Calculated properties

Q: What does r²SCAN+D3(BJ) give for Sb on the Cd site (SbCd) in rhombohedral CdCl<sub>2</sub> (space group R-3m, #166) (25% Sb doping)?
A: The computed max. energy gap near E<sub>F</sub> is 1.597 eV and the computed energy separation between the highest filled and lowest empty states is 1.075 eV.
In the lab, undoped CdCl2 (R-3m) shows a band gap of 6.4 eV (single crystal, near-normal-incidence reflectance).

Task: estimate the PBE result for trigonal C<sub>3</sub>Hf<sub>2</sub>Ti (space group P-3m1, #164).
Answer: minimum optical phonon frequency ω<sub>min</sub> at the Γ point (imaginary modes negative) 120.2 1/cm

Q: What does LDA give for a 2D slab of monoclinic HfSSe (space group P2/m, #10) (layer count 2)?
A: The ionization potential (IP) is 6.0 eV.

Q: What does HSE06@PBE give for the (11-20) surface of CsRbI2 (space group R-3m) (13.5 Å film)?
A: The electron affinity is 1.6 eV.

Task: estimate the r²SCAN result for AgTa2Sb3 (space group P-4m2).
Answer: electronic DOS in a window of about ±0.4 eV centered on the Fermi energy 0.458 states/eV per atom

Q: What does HSE06 give for a neutral Ti-site vacancy (VTi) in orthorhombic ordered Hf<sub>0.25</sub>Zr<sub>0.25</sub>Ti<sub>0.5</sub>O<sub>2</sub> (space group C222, #21) (simulation box of 36 atoms) (remark: doubtful)?
A: The computed max. energy gap near E<sub>F</sub> is 2.609 eV.

Q: What does PBE+D3(BJ) give for a 2D slab of trigonal BiITe (space group P3m1, #156) (layer count 2)?
A: The energy of cleavage is 0.3 J m⁻².

Q: What does LDA give for Sn on the Si site (SnSi) (next to 1 Co and 3 Ni) in orthorhombic CoNi<sub>3</sub>Si<sub>8</sub> (space group Pmmm, #47) (1 of 16 replaced) (remark: doubtful: it includes the strain energy of another functional's geometry)?
A: The substitutional energy is 1.6 eV.

Q: What does TPSS give for the monoclinic SeSn<sub>3</sub>Te<sub>2</sub> (010) surface (space group C2/m, #12) (13.1 Å thick) (remark: doubtful: it includes the strain energy of another functional's geometry)?
A: The surface energy is 0.2 J m⁻².

Task: estimate the PBE+D3(BJ) result for a neutral Mo antisite on the W site (MoW) (next to 4 S and 2 Se) in monoclinic ordered W<sub>0.5</sub>Mo<sub>0.5</sub>S<sub>1.25</sub>Se<sub>0.75</sub> (space group Pm, #6) (simulation box of 24 atoms).
Answer: computed max. energy gap near E<sub>F</sub> 0.764 eV and computed energy separation between the highest filled and lowest empty states 0.764 eV

Q: What does PBEsol give for Mo substituting for Re in W6Re (space group P-1) (1 in 4)?
A: The substitutional energy is -0.3 eV.

Task: estimate the LDA result for the gamma-CuTi-type AgZr (110) surface (4.9 Å thick).
Answer: vacuum work function 4.4 eV

Task: estimate the PBEsol result for the (0001) surface of Cu2ZrP2 (space group P-3m1) (6.1 Å film).
Answer: electronic DOS in a window of about ±0.2 eV centered on the Fermi energy 0.197 states/eV per atom

Task: estimate the PBE result for orthorhombic Ni<sub>2</sub>PdPt (space group Pmmm, #47).
Answer: average volume per atom 13 Å^3/atom

Task: estimate the MS2 result for hexagonal AlNiZr (space group P-62m, #189).
Answer: electronic DOS in a window of about ±0.4 eV centered on the Fermi energy 0.545 states/eV per atom

Task: estimate the PBEsol result for the chalcopyrite AgInS<sub>2</sub> (110) surface (4.1 Å thick).
Answer: electron affinity 4.1 eV

Q: What does PBEsol give for the tetragonal NbP (110) surface (space group I4<sub>1</sub>md, #109) (12.9 Å thick)?
A: The computed bandgap energy is 0.0 eV.
As measured, bulk NbP (non-centrosymmetric tetragonal, I41md) has a band gap of 0 eV (metallic, no gap).

Q: What does PBE+D3 give for the trigonal Al<sub>3</sub>As<sub>2</sub>P (11-20) surface (space group P3m1, #156) (5.9 Å thick)?
A: The ionization potential (IP) is 5.4 eV.

Q: What does r²SCAN give for a (11-20) slab of ordered Sc<sub>0.5</sub>Al<sub>0.5</sub>N (slab thickness ca. 9 Å, Miller indices {110} in the underlying cubic lattice, In substitution at the outermost Al positions)?
A: The electron affinity is 3.2 eV.

Task: estimate the r²SCAN result for a neutral Ta interstitial (Ta<sub>i</sub>) in monoclinic N<sub>3</sub>NbTa<sub>5</sub> (space group Cm, #8) (simulation box of 27 atoms).
Answer: electronic DOS in a window of about ±0.4 eV centered on the Fermi energy 0.397 states/eV per atom

Task: estimate the PBE result for the (010) surface of TiVO4 (space group Cmmm) (9.9 Å film).
Answer: vacuum work function 5.4 eV

Task: estimate the PBE+D3(BJ) result for a neutral Cu-site vacancy (VCu) in tetragonal AgAl<sub>2</sub>CuSe<sub>4</sub> (space group I-4, #82) (simulation box of 32 atoms).
Answer: computed max. energy gap near E<sub>F</sub> 1.335 eV and computed energy separation between the highest filled and lowest empty states 0.000 eV

Q: What does PBEsol give for trigonal NZr (space group P-3m1, #164)?
A: The electronic DOS in a window of about ±0.4 eV centered on the Fermi energy is 0.361 states/eV per atom.

Task: estimate the PBEsol result for P on the Se site (PSe) (site 1 of 4) in triclinic SSeSi (space group P1, #1) (12.5% P doping).
Answer: total spin magnetic moment of the cell 1 μ_B and maximum atom-resolved spin moment 0.297 μ_B

Task: estimate the r²SCAN+D4 result for CdMg5Se6 (space group P3m1).
Answer: average volume per atom 26 Å^3/atom

Q: What does PBE+D3(BJ) give for a neutral Ga antisite on the In site (GaIn) (next to 1 Ga and 3 S) in trigonal ordered In<sub>0.5</sub>Ga<sub>0.5</sub>S<sub>0.25</sub>Se<sub>0.75</sub> (space group P3m1, #156) (simulation box of 32 atoms)?
A: The average nearest-neighbor outward relaxation at the defect site is -0.138 Å and the maximum change in position of a host atom is 0.146 Å.

Q: What does PBE give for hexagonal Hf<sub>5</sub>N<sub>6</sub>Zr (space group P-62m, #189)?
A: The average volume per atom is 12 Å^3/atom.

Task: estimate the rVV10 result for a (110) slab of SSc (roughly 9 Å in thickness, outermost Sc sites occupied by Pb).
Answer: electronic DOS in a window of about ±0.2 eV centered on the Fermi energy 0.444 states/eV per atom

Q: What does PBEsol give for a neutral N-site vacancy (VN) (site 1 of 8) in monoclinic ordered Ge<sub>0.5</sub>Si<sub>2.5</sub>N<sub>4</sub> (space group Pm, #6) (simulation box of 28 atoms)?
A: The computed max. energy gap near E<sub>F</sub> is 1.501 eV and the computed energy separation between the highest filled and lowest empty states is 0.000 eV.

Task: estimate the PBE result for the vacancy-ordered double perovskite Cl<sub>6</sub>Cs<sub>2</sub>Pb (110) surface (space group Fm-3m, #225) (7.7 Å thick).
Answer: surface energy 0.1 J m⁻²

Q: What does PBE give for monoclinic ordered Hf<sub>0.5</sub>Zr<sub>0.5</sub>GeO<sub>4</sub> (space group Pm, #6) (remark: doubtful)?
A: The harmonic average of the effective mass of holes over crystal directions is 3.156 mₑ.

Task: estimate the r²SCAN+D3(BJ) result for a neutral S vacancy (site 3 of 4) in NbW2MoS8 (space group P-6m2) (36-atom cell).
Answer: average nearest-neighbor outward relaxation at the defect site -0.030 Å and maximum change in position of a host atom 0.046 Å